Computed values

crystal, space group, case, theory, remark, result, observed
PtNiSi4, R-3m, -, r2SCAN meta-GGA, -, E_f -0.35 eV per atom, -
CdBeSSe, P3m1, biaxially strained by -2.25% in the (0001) plane, DFT-LDA, -, computed smallest direct gap 0.572 eV, -
GeSiC2, P-6m2, "[11-20], [0001] shear strain component = +1.5%", MACE-MPA-0+D3(BJ) (machine-learned potential), doubtful: it relaxed to a cell whose proportions differ from the given one's by over 8%, energy difference ΔE with respect to the unstrained lattice -0.022 meV/atom; shear stress -0.027 GPa, -
W-Mo compound WMo2, P-3m1, -, EAM (force field), -, cell volume per atom 15.8 Å3/atom, -
AlB2N3, I-4m2, -0.8% biaxial strain in the (001) plane, revPBE, doubtful, hole conductivity effective mass (directional harmonic mean) 0.773 m_0, -
CuAl3, P4/mmm, -, GGA-PBEsol, -, D_calc 4.076 g/cm^3; ⟨d_NN⟩ 2.634 Å; lattice parameter along the a axis 2.775 Å; c-axis lattice parameter 7.643 Å; mean distance between the copper site and the 12 closest atoms 2.650 Å, -
cubic Li3Sb, -, [111] axis strained uniaxially by -0.5%, r2SCAN meta-GGA, -, energy difference ΔE with respect to the unstrained lattice 0.226 meV/atom; applied uniaxial stress (σ > 0 for tension) -0.537 GPa, -
dolomite-type MgCdC2O6, -, -, GGA-PBEsol, -, Hill shear modulus 49.35 GPa; Young's modulus (Voigt–Reuss–Hill average) 128.7 GPa; elastic stiffness constant C11 225.9 GPa; elastic stiffness constant C12 88.89 GPa; elastic stiffness constant C13 71.68 GPa, -
hexagonal NiSe, -, -, r2SCAN meta-GGA, -, ρ(300 K) 31.1 μΩ·cm, -
2H-Ag, -, initial structure: hcp, GGA-PBE, -, cell volume per atom 18.0 Å3/atom, volume = 17.81 Å³/atom (diffraction)
3C-SiC, F-43m, biaxially strained by -3.6% in the (001) plane, GW (G0W0 from PBE), -, computed smallest direct gap 5.618 eV, "unstrained SiC (cubic, F-43m): smallest direct gap = 6.0 eV (300 K)"
fcc Ir, Fm-3m, -, AM05, -, cell volume per atom 14.0 Å3/atom, volume = 14.15 Å³/atom (diffraction)
cubic BaF2, -, at 7.5 gigapascals, GGA-PBE, -, electron effective mass m* 0.47 m_0, -
beta-cristobalite SiO2, I-42d, -, GLLB-SC, -, hole conductivity effective mass (directional harmonic mean) 3.350 m_0, -
BAlP2, P3m1, -, GGA-PBE, -, cell volume per atom 16.1 Å3/atom, -
β-AgLi, Pm-3m, -, DFT-LDA, -, DOS within ~0.2 eV of E_F 0.296 states/eV per atom; average v_F 10.14 10⁵ m/s, -